Calculations on ilmenite-type ZnSnO3 (R-3) with r2SCANh yield a theoretical VBM–CBM gap of 3.21 eV. In the lab, it shows a band gap of 3.7 eV (powder, optical absorption).
Calculations on TlC4O2F2 (P-1) with HSE06 hybrid DFT yield a theoretical direct band gap of 3.74 eV.
Calculations on BaMg(SO4)2 (C2/m) with DFT (PBE) yield a theoretical VBM–CBM gap of 5.49 eV.
Calculations on F6 Hg3 Ru1 S2 (P3̄m1, No. 164) with r2SCAN+rVV10 yield a ρ of 6.68 g/cm3, a formation energy with respect to competing phases of 59 meV atom⁻¹ and a cohesive energy per atom of 3.07 eV per atom.
With r2SCAN meta-GGA, we obtain for W2Si (I4/mcm) a magnetization M of 0.00 μB per atom.
With r2SCAN meta-GGA, we obtain for Mn2 Si1 W1 (Fm3̄m, No. 225) an atomic volume of 11.9 Å³ per atom.
Calculations on D019 LaAl₃ with r2SCAN meta-GGA yield a shear modulus G of 42 GPa and an E-modulus of 103 GPa.
Calculations on As1 Mn2 Rb1 Te1 (I4mm, No. 107) with r2SCAN+rVV10 yield a magnetization M of 0.00 μB per atom.
Calculations on B6 Sc1 V2 (P6/mmm, No. 191) with DFT (PBE) yield a ρ of 4.61 g/cm3, a cohesive energy per atom of 6.63 eV per atom and a total density of states (TDOS) at EF of 0.27 per eV per atom.
With r2SCAN meta-GGA, we obtain for As2 Ba1 Cu1 Zn1 (I4̄m2, No. 119) a ρ of 6.32 g/cm3, a cohesive energy per atom of 3.32 eV per atom and a total density of states (TDOS) at EF of 0.40 per eV per atom.
With DFT (PBE), we obtain for B1 N2 Ti2 V1 (Cmcm, No. 63) (spin-restricted) an E_form of -1.43 eV per atom.
With r2SCAN meta-GGA, we obtain for Br3 Rb1 Sr1 (Pnma, No. 62) an ε_elec from r2SCAN of 2.72.
Calculations on As2 Ba2 Cl1 Co2 (I4/mmm, No. 139) (u: 8.1, double counting: following, kelvin: 600) with PBEsol+DMFT at 600 K with U = 8.1 eV, paramagnetic yield a DMFT spectral gap in the paramagnetic state of 0.0 eV, a DMFT mass enhancement of 1.6, a DMFT electronic specific heat coefficient per formula unit of 30.9 mJ/(mol K²), a largest long-lived local moment along one axis in paramagnetic DMFT of 0.4 μB and a largest instantaneous local magnetic moment along one axis from DMFT of 1.43 μB.
With a learned potential, on a structure that the potential relaxed and DFT didn't, we obtain for CsCu2InSe3 (P42/mmc) a MLIP-relaxed volume (no DFT relaxation) of 25.49 Å³ per atom, a formation energy from a machine-learning potential on its own relaxed structure without DFT relaxation of -0.634 eV per atom and a ΔE_MLIP vs. competing phases (MLIP-relaxed, not DFT-relaxed) of 118 meV atom⁻¹.
Calculations on Al1 Si1 U1 (P6/mmm, No. 191) with r2SCAN meta-GGA yield a maximum local magnetic moment of 2.32 μB, a saturation magnetization of 0.00 T, an abs(P(EF)) of 0.0 % and an E(lowest non-FM order) − E(FM) of -18 meV per magnetic atom.
Calculations on Gd1 O6 Os1 Sr2 (C2/m, No. 12) with r2SCAN meta-GGA yield an E_form of -2.70 eV per atom.
Calculations on O6 Pa1 Ra1 U1 (P4/nmm, No. 129) with r2SCAN+U yield an atomic volume of 18.2 Å³ per atom.
With r2SCAN meta-GGA, we obtain for Ag1 Na2 S4 Sb1 (P4̄2m, No. 111) an atomic volume of 26.8 Å³ per atom.
With HSE06 hybrid DFT, we obtain for Cu1 K1 S4 Y2 (Cmcm, No. 63) a magnetization M of 0.00 μB per atom.
With r2SCAN+rVV10 with independent particles and HSE06's gap, where absorption reaches 1 per μm, we obtain for As2 O3 (Fdd2, No. 43) (gap: HSE06, wavelength: 589, thickness: 500) an optical absorption edge taken at α = 1 μm⁻¹ of 4.65 eV.
Calculations on GeCl2F2 (P-43m) with HSE06 hybrid DFT yield a theoretical direct band gap of 5.59 eV.
Calculations on Dy1 Mg8 (P3̄m1, No. 164) with DFT (PBE) yield a bulk modulus B0 of 35 GPa.
Calculations on Sr2FeOsO6 (P4/m) with r2SCAN+U yield an E_form of -2.28 eV per atom.
With r2SCAN+U, we obtain for F4 Na4 Ni1 O1 (P4/nmm, No. 129) an atomic volume of 11.2 Å³ per atom.